Calculated properties

When LaZn (space group Pm-3m, no. 221) is calculated with revPBE, the density of states within about 0.2 eV of the Fermi level is 1.078 states/eV per atom and the mean Fermi velocity is 3.756 10⁵ m/s.
As measured, SrRuO3 (Pnma) has a volume of 12.08 Å³/atom (diffraction). When tetragonal monostrontium ruthenate (space group I4/mcm, no. 140) is calculated with PBE (remark: doubtful), the volume is 12 Å³ per atom.
When BaCdMoO8W (space group I-4, no. 82) is calculated with PET-OMAD-S (machine-learned potential), the volume is 14 Å³ per atom.
When a sheet of ZrTiSnSe6 is calculated with PBE, the computed smallest direct gap is 0.483 eV.
When CoCuFe2 (space group Cmcm, no. 63) is calculated with BLYP, the net moment is 1.7 μB per atom.
When MgO6Sn2Zn (space group R3, no. 146) is calculated with PBE, the mean electron mass is 0.25 electron masses.
We ran r²SCAN on CdS6Zn5 (space group P3m1, no. 156) (1 GPa) and found that its lattice constant a is 3.837 Å, its lattice constant c is 19.01 Å, its density is 4.328 g/cm³, its mean distance to the nearest neighbour is 2.335 Å, its shortest distance from S to its first shell of neighbours is 2.311 Å and its longest distance from S to its first shell of neighbours is 2.517 Å.
We ran PBE+D3(BJ) on CaHg2P2 (space group I4/mmm, no. 139) and found that its computed band gap is 0.0 eV.
We ran PBEsol on Ag4NiPdSn2 (space group Pm, no. 6) (+3% biaxial strain parallel to (001)) and found that its longest distance from Sn to its first shell of neighbours is 3.019 Å and its strain normal to the (001) plane is -3.607 %.
We ran PBE on Mg2STe (space group P3m1, no. 156) (-2.4% biaxial strain parallel to (11-20)) and found that its strain normal to the (11-20) plane is 2.572 %.
When LuTaO4 (P2/c) is measured, the volume is 11.92 Å³/atom (diffraction). When LuTaO4 (lutetium orthotantalate) (space group I-4m2, no. 119) is calculated with MACE-MPA-0 (machine-learned potential), the volume is 14 Å³ per atom.
We ran MACE-MPA-0+D3(BJ) (machine-learned potential) on CaO7Sr2Ti2 (space group I4mm, no. 107) and found that its volume is 13 Å³ per atom.
When CSi5 (space group P31m, no. 157) is calculated with PET-OMat-S (machine-learned potential) (remark: without LO-TO splitting), the top optical phonon is 692 cm⁻¹.
We ran PET-MAD-S 1.6 (machine-learned potential) on Al3InSb4 (space group P-4m2, no. 115) and found that its elastic constant C44 is 32.29 GPa.
Experimentally, Si (Fd-3m) has a volume of 20.02 Å³/atom (298 K, diffraction). When elemental silicon-XII is calculated with Tersoff (force field), the volume is 18 Å³ per atom.
We ran GW (G0W0@PBE) on In2GaP3 (space group Imm2) and found that its computed band gap is 1.5 eV.
In the lab, CaBr2 (Pnnm) shows a volume of 32.74 Å³/atom (diffraction). We ran PBE+D3(BJ) on CaCl2-type CaBr2 (space group Pnnm) and found that its volume is 32 Å³ per atom.
When AlAs2Ga2Sb (space group P3m1, no. 156) (-1% [11-20] uniaxial strain) is calculated with PBE, the lattice constant a is 4.184 Å, the lattice constant c is 10.26 Å, the density is 4.708 g/cm³, the mean distance to the nearest neighbour is 2.514 Å, the shortest distance from Sb to its first shell of neighbours is 2.616 Å and the longest distance from Sb to its first shell of neighbours is 2.682 Å.
As measured, GeBr4 (P21/c) has a = 10.183, b = 6.779, c = 10.292 Å (single crystal, 93 K, single-crystal X-ray diffraction, on the paper's own axes). When beta-germanium(IV) bromide (1 GPa) is calculated with r2SCAN+D3(BJ), the lattice constant a is 9.790 Å, the lattice constant b is 6.556 Å, the lattice constant c is 9.885 Å, the density is 4.195 g/cm³, the mean distance to the nearest neighbour is 2.277 Å and the shortest distance from Br to its first shell of neighbours is 2.275 Å.
We ran r²SCAN on IrPt6Rh (space group P-6m2, no. 187) (-1.2% biaxial strain parallel to (0001)) and found that its strain normal to the (0001) plane is 1.207 %.
We ran PBE on NiPd (space group P-3m1, no. 164) (-2.25% [1-100] uniaxial strain) and found that its volume is 13 Å³ per atom.
When KNaPt4S3Se3 (space group Cm, no. 8) (-1.6% biaxial strain parallel to (001)) is calculated with PBE (remark: doubtful), the hole mass (harmonic mean over directions) is 1.457 m_e.
We ran r²SCAN on KAlZr2O6 (space group Amm2) (remark: doubtful: it includes the strain energy of another functional's geometry) and found that its energy of formation is -3.1 eV per atom.
We ran MACE-MPA-0+D3(BJ) (machine-learned potential) on GeO8Si2Sn (space group Imm2, no. 44) and found that its energy of formation is -2.3 eV per atom.